With r²SCAN, we obtain for PbHgSeTe [P2/m, #10] a density of states within about 0.2 eV of the Fermi energy of 0.227 states/eV per atom.
With GGA-PBEsol, we obtain for TaNbPd4 [Cmmm, #65] ((001)-plane biaxial strain: -1%) a density of states within about 0.2 eV of the Fermi energy of 0.598 states/eV per atom, an elastic strain energy of 4.612 meV/atom and an average in-plane normal stress (+ tensile, − compressive) of -4.946 GPa.
Calculations on platinum silicide (PtSi) [P6_3/mmc, #194] with r²SCAN yield a density of states within about 0.2 eV of the Fermi energy of 0.321 states/eV per atom, a mean magnitude of the group velocity on the Fermi surface of 9.553 10⁵ m/s, a Hill shear modulus of 61.85 GPa, a VRH-averaged elastic modulus E of 168.1 GPa, an elastic stiffness coefficient c11 of 250.8 GPa and an elastic stiffness coefficient c12 of 185.1 GPa.
Calculations on Ni3Te4 [R-3m, #166] (10 GPa) with WC yield a density of states within about 0.2 eV of the Fermi energy of 0.673 states/eV per atom.
Calculations on Ba2CuBr6 [I4/mmm, #139] with GGA-PBEsol yield a density of states within about 0.2 eV of the Fermi energy of 0.335 states/eV per atom.
Calculations on LaAu3Al2 [P6/mmm, #191] with GGA-PBEsol yield a density of states within about 0.2 eV of the Fermi energy of 0.526 states/eV per atom, a Hill shear modulus of 42.76 GPa, a VRH-averaged elastic modulus E of 114.3 GPa, an elastic stiffness coefficient c11 of 157.8 GPa, an elastic stiffness coefficient c12 of 84.13 GPa and an elastic stiffness coefficient c13 of 94.29 GPa.
With OFR2, we obtain for ScTiPd6 [P4/mmm, #123] (+2% biaxial (001) strain at constant perpendicular cell length) (remark: doubtful) a density of states within about 0.2 eV of the Fermi energy of 0.527 states/eV per atom.
Calculations on LaZn2GeC [Cmcm, #63] ((001)-plane biaxial strain: -0.8%) with LDA yield a density of states within about 0.2 eV of the Fermi energy of 0.422 states/eV per atom.
With LDA, we obtain for AgCu2Al4 [Cmmm, #65] a density of states within about 0.2 eV of the Fermi energy of 0.307 states/eV per atom.
Calculations on Pt5CuP [P4/mmm, #123] (+1.5% biaxial (001) strain at constant perpendicular cell length) with r2SCAN-L yield a density of states within about 0.2 eV of the Fermi energy of 0.799 states/eV per atom.
Calculations on HfCuIn [P-62m, #189] with GGA-PBEsol yield a density of states within about 0.2 eV of the Fermi energy of 0.357 states/eV per atom.
Calculations on Nb2VNi [Ama2, #40] (-0.8% [010] uniaxial strain) with r2SCAN+SOC yield a density of states within about 0.2 eV of the Fermi energy of 1.278 states/eV per atom.
With SCAN+rVV10, we obtain for BeAg2SnSe4 [I-42m] (+2% biaxial strain in the (001) plane, other dimensions held) a density of states within about 0.2 eV of the Fermi energy of 0.073 states/eV per atom.
Calculations on Cr2Ru [P-3m1, #164] with vdW-DF (remark: doubtful) yield a density of states within about 0.2 eV of the Fermi energy of 1.092 states/eV per atom, a near-EF spin polarization of 72.59 % and a highest spin moment of any atom of 1.821 μ_B.
With optPBE-vdW, we obtain for Ca2Al3Ga5 [Pm, #6] a density of states within about 0.2 eV of the Fermi energy of 0.202 states/eV per atom and a relative energy E_rel (reference: C222 ordering) of 17.71 meV/atom.
Calculations on W3SSe5 [Cm, #8] with GFN1-xTB (tight binding) (remark: doubtful: it relaxed to a cell whose proportions differ from the given one's by over 8%) yield a density of states within about 0.2 eV of the Fermi energy of 0.334 states/eV per atom.
Calculations on HfTaCr2C4 [R-3m, #166] with GGA-PBEsol yield a density of states within about 0.2 eV of the Fermi energy of 0.686 states/eV per atom, a near-EF spin polarization of 46.27 % and a highest spin moment of any atom of 1.557 μ_B.
With GGA-PBEsol, we obtain for Ti3MoRu3Co [P4mm, #99] ((100)-plane biaxial strain: +2%) a density of states within about 0.2 eV of the Fermi energy of 0.608 states/eV per atom, a near-EF spin polarization of -9.43 %, a highest spin moment of any atom of 1.256 μ_B, an elastic strain energy of 14.03 meV/atom and an average in-plane normal stress (+ tensile, − compressive) of 7.992 GPa.
Calculations on LiCuAg3Zn4 [Imm2, #44] (+1.5% biaxial (010) strain at constant perpendicular cell length) with GAM yield a density of states within about 0.2 eV of the Fermi energy of 0.281 states/eV per atom, an elastic strain energy of 3.133 meV/atom and an average in-plane normal stress (+ tensile, − compressive) of 2.308 GPa.
With GGA-PBEsol, we obtain for Tb6FeBi2 [P-62m] (remark: doubtful) a density of states within about 0.2 eV of the Fermi energy of 5.144 states/eV per atom, a near-EF spin polarization of -82.11 % and a highest spin moment of any atom of 5.992 μ_B.
Calculations on Pt2AuCu2Pd3 [C2/m] with GGA-PBEsol yield a density of states within about 0.2 eV of the Fermi energy of 0.863 states/eV per atom.
Calculations on TiAuNiGa [F-43m, #216] (in the TiPdNiGa lattice) with LAK yield a density of states within about 0.2 eV of the Fermi energy of 0.551 states/eV per atom, a mean magnitude of the group velocity on the Fermi surface of 4.308 10⁵ m/s and a highest spin moment of any atom of 0.000 μ_B.
Calculations on CaLa3Se4 [Cmmm, #65] with optB88-vdW yield a density of states within about 0.2 eV of the Fermi energy of 0.456 states/eV per atom, a Hill shear modulus of 32.61 GPa, a VRH-averaged elastic modulus E of 84.03 GPa, a Hill-averaged Poisson ratio of 0.289, an aggregate compressional wave velocity VP of 4.389 km s⁻¹ and a polycrystalline transverse sound velocity of 2.393 km s⁻¹.
Calculations on RuIrCuZn [F-43m, #216] with r²SCAN (remark: doubtful: the average over energy may be far from the value at the Fermi level itself, and can even change the other way) yield a density of states within about 0.2 eV of the Fermi energy of 0.884 states/eV per atom.
With r²SCAN, we obtain for Ti2WGa2 [P4/mbm, #127] a density of states within about 0.2 eV of the Fermi energy of 0.562 states/eV per atom.
With PBEsol+SOC, we obtain for KCo2Se2 [I4/mmm, #139] a density of states within about 0.2 eV of the Fermi energy of 0.799 states/eV per atom, a highest spin moment of any atom of 0.786 μ_B and a maximum on-site orbital magnetic moment (absolute value) of 0.019 μ_B. Experimentally, it has an ordered moment of 0.6 μB (for Co, powder neutron diffraction).
Calculations on UAuP2 [I4/mmm, #139] with HSE yield a density of states within about 0.2 eV of the Fermi energy of 0.256 states/eV per atom and a near-EF spin polarization of 17.53 %.
Calculations on Ag2In2GaSn3 [C222] (+1% biaxial strain in the (100) plane) with GGA-PBEsol (remark: doubtful) yield a density of states within about 0.2 eV of the Fermi energy of 0.352 states/eV per atom.
Calculations on NiPd2CuSn4 [C2/m, #12] with SG4 yield a density of states within about 0.2 eV of the Fermi energy of 0.468 states/eV per atom.
Calculations on Ni5CuGa4 [P4/mmm, #123] ((001)-plane biaxial strain: -0.8%) with SOGGA yield a density of states within about 0.2 eV of the Fermi energy of 0.472 states/eV per atom and an average in-plane normal stress (+ tensile, − compressive) of -0.629 GPa.
With LDA, we obtain for CrRu2Ir6 [C2/m, #12] ((001)-plane biaxial strain: +1.6%) a density of states within about 0.2 eV of the Fermi energy of 0.952 states/eV per atom.
Calculations on PtPd6Cu [P4/mmm, #123] with GGA-PBEsol yield a density of states within about 0.2 eV of the Fermi energy of 1.694 states/eV per atom.